First-principles data

At the r2SCAN meta-GGA level, ZnBa₂SF₄ in Amm2, orthorhombic shows a bulk modulus B0 of 62 GPa.
At the r2SCAN meta-GGA level, the Mo₆Li₁₂O₂₃Se (1-10) surface in P1, triclinic shows a surface energy σ of 0.4 J/m2.
At the r2SCAN+U+rVV10 level, Co₅Na₂O₁₀ in P1, triclinic shows a maximum local magnetic moment of 1.04 μB, a magnetic polarization J of 0.00 T and an E(lowest non-FM order) − E(FM) of -18 meV per magnetic atom.
According to r2SCAN meta-GGA, LuSiO2(BO3) in P21/c has a modulus of rigidity of 44 GPa and a tensile modulus of 106 GPa.
At the r2SCAN meta-GGA level, Al₂GaCuSi₂O₁₀ in Pca2₁, orthorhombic shows a crystallographic density Dx of 3.87 g/cc, an energy relative to competing phases of 59 meV atom⁻¹ and a cohesive energy per atom of 5.76 eV atom⁻¹.
According to r2SCAN+rVV10, SnSe in Pnma, orthorhombic has an atomic volume of 28 A^3/atom. When SnSe (Fm-3m) is measured, the volume is 27.27 Å³/atom (diffraction).
According to the study of doping limits (r2SCAN, against HSE06's band edges), Bi₇K₈SbO₂₄ in R3, rhombohedral has an n-type doping limit below the CBM of -1.38 eV.
According to r2SCAN meta-GGA, PtSO₄ in Pccm, orthorhombic has a magnetic moment per atom of 0.0 μ_B/atom.
According to r2SCAN meta-GGA, the W₃TaZn₄Ba₈O₂₄ (100) surface in Pm-3m, cubic has a surface energy σ of 1.1 J/m2.
According to r2SCAN meta-GGA, Laves phase Ir₃Mg₂Si has a ΔHf of -0.6 eV atom⁻¹.
According to HSEsol, InZn₇Mg₆Te₇Se₇ in R3, rhombohedral has a crystallographic density Dx of 4.68 g/cc and an energy relative to competing phases of 70 meV atom⁻¹.
At the r2SCAN meta-GGA level, Ti₂BiNaO₆ in Pmc2₁, orthorhombic shows a ΔHf of -2.7 eV atom⁻¹.